{"formula": "BeCrVO4", "sg": "Pnma", "xc": "r²SCAN", "cell volume per atom [A^3/atom]": 9}
{"formula": "Ni3Bi2S2", "sg": "F222", "xc": "r²SCAN", "cell volume per atom [A^3/atom]": 18, "measured": "Ni3Bi2S2 (C2/m): volume = 18.28 Å³/atom (diffraction)"}
{"formula": "URhIn", "sg": "P-62m", "xc": "r²SCAN", "cell volume per atom [A^3/atom]": 21}
{"formula": "EuAgSb", "sg": "P63/mmc", "xc": "r²SCAN", "cell volume per atom [A^3/atom]": 27, "measured": "volume = 27.03 Å³/atom (diffraction)"}
{"formula": "BaLaTiMoO6", "sg": "C2/m", "xc": "r²SCAN", "cell volume per atom [A^3/atom]": 13}
{"formula": "Na3PaSe4", "sg": "I-43m", "xc": "r2SCAN+rVV10", "cell volume per atom [A^3/atom]": 26}
{"formula": "orthorhombic antiperovskite Ba3GeO", "xc": "r²SCAN", "cell volume per atom [A^3/atom]": 31}
{"formula": "Mo2ReC2", "sg": "I4/mmm", "xc": "PBE", "cell volume per atom [A^3/atom]": 11}
{"formula": "Ca5Ni2O8", "sg": "Immm", "xc": "r2SCAN+U", "cell volume per atom [A^3/atom]": 13}
{"formula": "K2V3O5", "sg": "Cm", "xc": "r2SCAN+U", "cell volume per atom [A^3/atom]": 12}
{"formula": "Hg10Te9", "sg": "R3m", "xc": "r²SCAN", "cell volume per atom [A^3/atom]": 35}
{"formula": "Ce2Si3B", "sg": "P6/mmm", "xc": "PBE", "cell volume per atom [A^3/atom]": 18}